First-principles data

Pd6Au5Ag [P2/m]
functional: HSE06 hybrid DFT
V/N: 16.2 Å^3/atom

RbPbBi [P63mc]
functional: DFT-LDA
V/N: 39.1 Å^3/atom

NbTiCSi [R3m]
functional: r2SCAN meta-GGA
V/N: 13.6 Å^3/atom

InB2N3 [P63/m], at 2 GPa
functional: r2SCAN+rVV10
V/N: 10.5 Å^3/atom

C14H14N4O6 [P-1], at 6 GPa
functional: rVV10
V/N: 7.4 Å^3/atom
measured: C14H14N4O6 (P-1) at ambient pressure: volume = 9.09 Å³/atom (100 K, diffraction)

tungsten(VI) oxide [P-421m]
functional: HSE06 hybrid DFT
V/N: 13.9 Å^3/atom
measured: WO3 (P21/c): volume = 13.24 Å³/atom (diffraction)

Sc4PtAuAg6 [I4mm]
functional: r2SCAN meta-GGA
V/N: 18.3 Å^3/atom

NbRu5Ge4 [P4/mmm]
functional: HSEsol
V/N: 13.5 Å^3/atom

Ba4ZnAg2Al [Cm]
functional: MACE-MPA-0 (machine-learned potential)
remark: doubtful: it relaxed to a cell whose proportions differ from the given one's by over 8%
V/N: 36.7 Å^3/atom

WRu8 [I4/mmm]
functional: DFT (PBEsol)
V/N: 13.6 Å^3/atom

MnZn [P4/mmm]
functional: r2SCAN-L
V/N: 13.7 Å^3/atom
measured: MnZn (Pm-3m): volume = 14.47 Å³/atom (diffraction)

V2Cu [Fmmm], +1.6% biaxial strain in the (001) plane
functional: MACE-MPA-0 (machine-learned potential)
V/N: 13.0 Å^3/atom